Simulation summary

We ran PET-MAD-S 1.6 (machine-learned potential) on trigonal Zr3Ta3Al2C4 (space group P-3m1, No. 164) and found that its shear modulus (VRH average) is 108.5 GPa, its Hill-averaged Young's modulus is 264.8 GPa, its elastic stiffness coefficient c11 is 301.5 GPa, its elastic stiffness coefficient c12 is 85.33 GPa, its elastic stiffness coefficient c13 is 109.9 GPa and its elastic stiffness coefficient c33 is 213.9 GPa.
When monoclinic YSc4N5 (space group C2/m, No. 12) is calculated with DFT-PBEsol, the shear modulus (VRH average) is 153.9 GPa and the Hill-averaged Young's modulus is 368.4 GPa.
When In2Al3P4As (space group R3m) is calculated with PET-OMat-S+D3(BJ) (machine-learned potential), the shear modulus (VRH average) is 36.84 GPa, the Hill-averaged Young's modulus is 94.94 GPa, the elastic stiffness coefficient c11 is 130.1 GPa, the elastic stiffness coefficient c12 is 50.02 GPa, the elastic stiffness coefficient c13 is 42.49 GPa and the elastic stiffness coefficient c33 is 143.4 GPa.
We ran MACE-MPA-0 (machine-learned potential) on orthorhombic PtPdSi2 (space group Pmc21, No. 26) and found that its shear modulus (VRH average) is 62.72 GPa and its Hill-averaged Young's modulus is 167.1 GPa.
We ran PET-OMAD-S (machine-learned potential) on GaAlN2 (space group Pmn21) and found that its shear modulus (VRH average) is 106.8 GPa, its Hill-averaged Young's modulus is 269.6 GPa, its Poisson's ratio νH in the Hill approximation is 0.263, its Vickers hardness (empirical model) is 16.12 GPa, its longitudinal sound velocity vl (polycrystalline) is 8.365 km/s and its transverse sound velocity vt of the polycrystalline aggregate is 4.746 km/s.
When NiAgIn (space group P3m1) is calculated with MACE-MPA-0 (machine-learned potential), the shear modulus (VRH average) is 23.88 GPa, the Hill-averaged Young's modulus is 66.47 GPa, the elastic stiffness coefficient c11 is 166.1 GPa, the elastic stiffness coefficient c12 is 92.92 GPa, the elastic stiffness coefficient c13 is 66.26 GPa and the elastic stiffness coefficient c33 is 143.8 GPa.
We ran GFN1-xTB (tight binding) on monoclinic InGa5P3As3 (space group Cm, No. 8) and found that its shear modulus (VRH average) is 33.33 GPa, its Hill-averaged Young's modulus is 85.38 GPa, its Poisson's ratio νH in the Hill approximation is 0.281 and its Vickers hardness (empirical model) is 5.032 GPa.
When rhombohedral HfTi4N5 (space group R-3m, No. 166) is calculated with PET-MAD-S 1.6 (machine-learned potential), the shear modulus (VRH average) is 150.4 GPa, the Hill-averaged Young's modulus is 375.1 GPa, the elastic stiffness coefficient c11 is 432.9 GPa, the elastic stiffness coefficient c12 is 134.9 GPa, the elastic stiffness coefficient c13 is 170.0 GPa and the elastic stiffness coefficient c33 is 405.8 GPa. Experimentally, Ti0.8Hf0.2N (alloy, Fm-3m) has a Young's modulus of 447 GPa (film, Berkovich nanoindentation).
When monoclinic Ni3Al4 (space group C2/m, No. 12) is calculated with EAM (force field), the shear modulus (VRH average) is 42.02 GPa and the Hill-averaged Young's modulus is 114.2 GPa.
We ran DFT-PBEsol on monoclinic OsRuAl4 (space group C2/m, No. 12) and found that its shear modulus (VRH average) is 140.9 GPa, its Hill-averaged Young's modulus is 339.2 GPa, its Poisson's ratio νH in the Hill approximation is 0.204, its longitudinal sound velocity vl (polycrystalline) is 6.859 km/s, its transverse sound velocity vt of the polycrystalline aggregate is 4.184 km/s and its elastic Debye temperature θD is 574.6 K.
When RbZnCl3 (space group P63/mmc) is calculated with MACE-MPA-0+D3(BJ) (machine-learned potential), the shear modulus (VRH average) is 6.58 GPa, the Hill-averaged Young's modulus is 17.90 GPa, the elastic stiffness coefficient c11 is 36.52 GPa, the elastic stiffness coefficient c12 is 14.94 GPa, the elastic stiffness coefficient c13 is 8.27 GPa and the elastic stiffness coefficient c33 is 58.24 GPa.
We ran DFT-PBEsol on monoclinic HfWO4 (space group P21, No. 4) (remark: doubtful) and found that its shear modulus (VRH average) is 103.0 GPa, its Hill-averaged Young's modulus is 272.6 GPa, its Poisson's ratio νH in the Hill approximation is 0.324, its longitudinal sound velocity vl (polycrystalline) is 6.000 km/s, its transverse sound velocity vt of the polycrystalline aggregate is 3.064 km/s and its elastic Debye temperature θD is 463.0 K.